| Formula | Space group | Case | Method | Remark | Result | experiment |
|---|---|---|---|---|---|---|
| Ca<sub>2</sub>P<sub>2</sub>S<sub>6</sub> | #14 | - | a hybrid's calculation of manganese's light (HSE06 ΔSCF on r²SCAN+U's structure, scaled to measurement) | - | energy of Mn²⁺'s emission 1.61 eV | - |
| FeCoGa | P-3m1 | (0001) surface | BEEF-vdW, on RPBE's structures | - | adsorption energy of O by BEEF-vdW -0.17 eV | - |
| Li<sub>3</sub>ScB<sub>2</sub>O<sub>6</sub> | #14 | element: Li | SCAN | in a cell of 24 atoms, may include the filling of a band | binding energy of the loosest Li atom 4.97 eV; voltage for the loosest Li atom 4.97 V | - |
| Cu2ZnSiSe4 | I-42m | - | r²SCAN | - | bulk modulus 72 GPa | - |
| Zn<sub>2</sub>SiO<sub>4</sub>-IV | - | - | G0W0 with the Bethe-Salpeter equation (from r²SCAN) | - | theoretical optical gap by G0W0 and the Bethe-Salpeter equation 5.10 eV; energy of the lowest direct exciton by G0W0 and the Bethe-Salpeter equation 5.10 eV; theoretical binding energy of the exciton that the optical gap counts 0.52 eV | Zn2SiO4 (willemite, R-3): band gap = 5.4 eV |
| PbGeS<sub>2</sub> | #14 | - | r²SCAN | - | shear modulus 15 GPa; Young's modulus 38 GPa | - |
| Os2 Si2 Tb1 | I4/mmm, #139 | - | r²SCAN | - | volume 17 Å³/atom | volume = 16.62 Å³/atom (diffraction) |
| Ca<sub>3</sub>CrZr<sub>4</sub>As<sub>8</sub>O<sub>32</sub> | #121 | element: Cr | harmonic phonons (r²SCAN, with PBEsol+U's Born charges) | - | root-mean-square displacement of Cr along one axis at 0 K by r2SCAN 0.0509 Å; root-mean-square displacement of Cr along one axis at 298 K by r2SCAN 0.114 Å | - |
| Ir<sub>4</sub>ThLu | #216 | - | r²SCAN | - | bulk modulus 221 GPa | - |
| Ga<sub>16</sub>Sr<sub>8</sub>S<sub>31</sub> | #1 | - | an estimate of Ce³⁺'s light (PBEsol ΔSCF and a learned potential's force constants, scaled to measurement) | - | estimated energy of Ce³⁺'s 5d-4f emission 2.76 eV | - |
| Tl<sub>6</sub>SeS<sub>2</sub> | #157 | - | HSE | - | theoretical band gap 1.4 eV | - |
| W<sub>4</sub>Ta<sub>5</sub> | #139 | - | r²SCAN | 61% if the elements aren't told apart | share of the equilibrium shape on its main form of face 36.9 % | - |
| Zn<sub>3</sub>Ta | #221 | (111)-oriented surface | BEEF-vdW, on RPBE's structures | - | adsorption energy of O by BEEF-vdW -1.75 eV | - |
| NaSrAs | P-62m | (10-10) surface | r²SCAN | - | surface energy 0.8 J/m2 | - |
| SnInCuS<sub>4</sub> | #91 | (001)-oriented surface | r²SCAN | - | ionization energy 5.7 eV | - |
| Pd<sub>2</sub>Y<sub>5</sub>Te<sub>2</sub> | #64 | (100)-oriented surface | r²SCAN | on (100), next to Y | barrier to splitting adsorbed CH4 in r2SCAN 0.80 eV; barrier to splitting gaseous CH4 in r2SCAN 0.681 eV; transition-state energy for splitting CH4 in r2SCAN 0.68 eV | - |